HSE06 gives monoclinic Pt10CoNi (space group #10) (remark: not the ground state) a theoretical energy band gap of 0.00 eV.

TM gives monoclinic RbBe4As2P (space group #12) a theoretical energy band gap of 0.00 eV.

r2SCAN gives tetragonal ScPt5Sb (space group #123) (P = 4.5 GPa) a theoretical energy band gap of 0.00 eV.

HISS+SOC predicts that tetragonal Rb2TiWN4 (space group #82) (biaxially strained by +1% in the (001) plane) has a theoretical energy band gap of 3.20 eV.

HSE06@PBE predicts that HfGeSi2O8 (space group P3) (-1.6% biaxial strain in the (0001) plane) has a theoretical energy band gap of 6.46 eV.

PBEsol+DMFT predicts that rhombohedral AgPd2Sn4 (space group #166) has a theoretical energy band gap of 0.00 eV.

HSEsol predicts that Fe5Al3 (space group Im-3m) (+1% biaxial strain in the (001) plane) has a theoretical energy band gap of 0.00 eV.

HSE12 gives orthorhombic Ba2SrY3Ag3Al3 (space group #44) a theoretical energy band gap of 0.00 eV.

HSE06 gives orthorhombic TaNbAs2 (space group #44) (biaxially strained by -1.2% in the (001) plane) a theoretical energy band gap of 0.00 eV.

HSE06 gives In3Ga3NP4As (space group P1) a theoretical energy band gap of 1.06 eV.

PBEsol predicts that monoclinic Ga2Al3AsSb4 (space group #8) (-1% [010] uniaxial strain) has a theoretical energy band gap of 0.38 eV.

mTASK predicts that triclinic Cr4SbP7 (space group #1) (P = 10 GPa) has a theoretical energy band gap of 0.00 eV.

HISS gives C38-type MnAlGe (biaxially strained by -2.25% in the (001) plane) a theoretical energy band gap of 0.00 eV. Experimentally, unstrained MnAlGe (P4/nmm) has a band gap of 0 eV (metallic, no gap).

PBEsol+D3(BJ) predicts that orthorhombic CClN (space group #59) (P = 3 GPa) has a theoretical energy band gap of 4.77 eV.

r2SCAN gives Ti4NbW3Cu4 (space group Pmm2) a theoretical energy band gap of 0.00 eV.

HSE06+D3 predicts that orthorhombic YOCl (space group #59) has a theoretical energy band gap of 6.61 eV.